DFT results

HSE06 run on OsTe2 (osmium ditelluride) in Pa-3 finished: theoretical band gap = 0.44 eV
r²SCAN run on Na2Ta5N8 in P2/c finished: volume = 11.7 Å³ per atom
r²SCAN run on Mg16Hf15TiN32 in P-4m2, (100) surface finished: surface energy = 1.37 J/m²
r²SCAN run on Zr4Fe6AlSi in P-3m1 finished: shear modulus = 89 GPa, Young's modulus = 220 GPa
r²SCAN run on Bi2Zr5O13 in P2_1/c finished: net magnetic moment = 0.00 μB per atom
r2SCAN+rVV10 run on CaPbTe2 in I4_1/amd, (100) slab finished: surface energy = 0.37 J/m²
r2SCAN+rVV10 run on 2H-CrS2 in P63/mmc finished: volume = 16.9 Å³ per atom
r2SCAN+U run on V3(BO3)2 in Pnnm, neutral V vacancy, V-rich finished: formation energy = 1.32 eV
r²SCAN run on η2-CuAl in C2/m finished: energy of the cheapest swap of two unlike atoms = 0.70 eV
r²SCAN run on Z phase (CrNbN) finished: density = 7.78 g/cm³, energy above competing phases = 70 meV/atom, cohesive energy = 5.73 eV/atom, states at Fermi level = 0.41 per eV per atom
r²SCAN run on PrNi2Sb2 in P4/nmm, (101) surface, no spin finished: surface energy = 1.01 J/m²
PBEsol ΔSCF, scaled to measurement run on Ba3Y2F12 in P4/mbm finished: estimated energy of Ce³⁺'s lowest 4f-5d absorption = 4.22 eV
r²SCAN run on Mg2RhSnSbO8 in C2, (100) slab finished: surface energy = 0.79 J/m²
r²SCAN run on Rb2Zn3Mo6O16 in P-3m1 finished: shear modulus = 52 GPa, Young's modulus = 136 GPa
r²SCAN run on Sc2Mo3Si4 in Pnma finished: volume = 15.5 Å³ per atom
r²SCAN run on GaHf6N3 in P2_1/m finished: theoretical band gap = 0.00 eV
r2SCAN+rVV10 run on BiMo2O7F in P-1 finished: net magnetic moment = 0.00 μB per atom
r2SCAN+rVV10 run on Rb3Ga5As14 in P23 finished: net magnetic moment = 0.00 μB per atom
r²SCAN run on α-quartz germanium dioxide finished: net magnetic moment = 0.00 μB per atom
r²SCAN run on I-Cu2WS4 in I-42m, neutral Cu vacancy finished: change of the net moment by a vacancy = 0.00 μB
r2SCAN+rVV10 run on CsBeAlTe2Se in C222_1 finished: density = 4.34 g/cm³, energy above competing phases = 102 meV/atom, cohesive energy = 3.57 eV/atom
r²SCAN run on Sr4RhSn2O10 in P2_1/c finished: shear modulus = 67 GPa, Young's modulus = 174 GPa
r²SCAN run on Ni2Pd4Zn5Sb2 in R-3m finished: formation energy = -0.39 eV per atom
r²SCAN run on CuP2O6 (copper metaphosphate) in C2/c, (100) slab finished: ionization potential = 7.63 eV
the study of a defect (r2SCAN+rVV10, against HSE06's band edges, with one trapped carrier's self-interaction removed) run on CaMgAl2Te2S3 in P3m1, Be_Al defect finished: defect's formation energy in mid-gap, under the growth that favours it = 0.49 eV
HSE06 run on CsKZnBe2Te4 in C2/m finished: theoretical least direct gap = 2.79 eV
PBEsol run on Ti3BN in Cmcm, (011) slab finished: surface energy = 2.49 J/m²
r²SCAN run on CoNbO4 in C2/m finished: bulk modulus = 195 GPa
r²SCAN run on SrSO4 (strontium sulfate) in P2_1/c finished: volume = 13.3 Å³ per atom [experiment: SrSO4 (Pnma): volume = 12.79 Å³/atom (diffraction)]
r²SCAN run on Mn2Co2GeSi in P2_1/m finished: bulk modulus = 164 GPa
r²SCAN run on Co2OsAl3 in P-3m1 finished: formation energy = -0.51 eV per atom
r²SCAN run on Cu3VO4 in C2/c finished: theoretical band gap = 0.60 eV [experiment: Cu3VO4 (I-42m): optical gap = 1.17 eV (roughly, at an unstated temperature, by diffuse reflectance, on a powder)]